WGeSi (space group Fdd2); HSE; calculated E_gap: 0.00 eV
Re-Fe-Ni compound ReFe2Ni (space group P4/mmm), at 2.5 GPa; LDA+SOC; net spin moment: 0.38 Bohr magnetons per atom
PtCoSi (platinum cobalt silicide) (space group F-43m); HSE; compression modulus: 224 GPa
ordered Hg0.5Zn0.5Se (space group P-4m2), at 6 GPa; TASK; calculated lowest direct band-gap energy E_dir: 1.260 eV
NaCd2AlS4 (sodium cadmium aluminum sulfide) (space group I-42m), on the lattice of AgCd2AlS4; r²SCAN; ⟨dNN⟩: 2.361 Å; average Na-site bond length (4 nearest neighbors): 2.638 Å
ordered Sc0.75Al0.25N (space group Cmmm); r²SCAN; cell length a: 6.216 Å; b-axis length: 8.851 Å; c-axis length: 3.117 Å; theoretical density: 4.220 g cm⁻³; ⟨dNN⟩: 2.178 Å; shortest bond length from Sc to its first coordination sphere: 2.201 Å
Ca-Al compound CaAl4 (space group I4/mmm); GGA-PBEsol; product of resistivity and electron mean free path along the c direction: 27.69 10⁻¹⁶ Ω m²
Lu-Cu-Al compound Lu2CuAl3 (space group Cm); HSE (remark: without LO-TO splitting); highest-frequency Γ mode without LO–TO splitting: 364 1/cm
ordered Mg0.5Cd0.25Zn0.25O (space group P-4m2), +1% uniaxial strain along [001]; GGA-PBEsol; average volume per atom: 12.9 Å3/atom
K2Na2MgZn3P4 (space group Fmm2); AM05 (remark: doubtful); harmonic mean of the directional hole effective masses: 0.545 mₑ
Ca2SnO4 (calcium tin oxide) (space group Pbam); LDA; calculated E_gap: 2.71 eV; vs measured: band gap 5.05 eV
Nb-Ru-Ag compound Nb2RuAg (space group P4/mmm), on the lattice of Nb2RuNi; HISS (remark: without LO-TO splitting); highest-frequency Γ mode without LO–TO splitting: 297 1/cm
Cs2ScAlTe4 (cesium scandium aluminum telluride) (space group C2), +3% biaxial strain in the (001) plane; SOGGA11 (remark: doubtful: it relaxed to a cell whose proportions differ from the given one's by over 8%); average volume per atom: 60.2 Å3/atom
HfTa3Ga4Sb4 (hafnium tantalum gallium antimonide) (space group I4mm); HSE; electronic density of states near the Fermi level (within about 0.4 eV): 0.399 states/eV per atom
h-BN, +2.4% biaxial strain in the (0001) plane; rev-vdW-DF2; average volume per atom: 9.4 Å3/atom; vs measured: unstrained BN (P63/mmc): volume 9.04 Å³/atom (diffraction)
ZnMgPtSb (space group F-43m), on the lattice of LiMgPtSb; HSE; electronic density of states near the Fermi level (within about 0.2 eV): 0.443 states/eV per atom; average Fermi velocity: 8.324 10⁵ m/s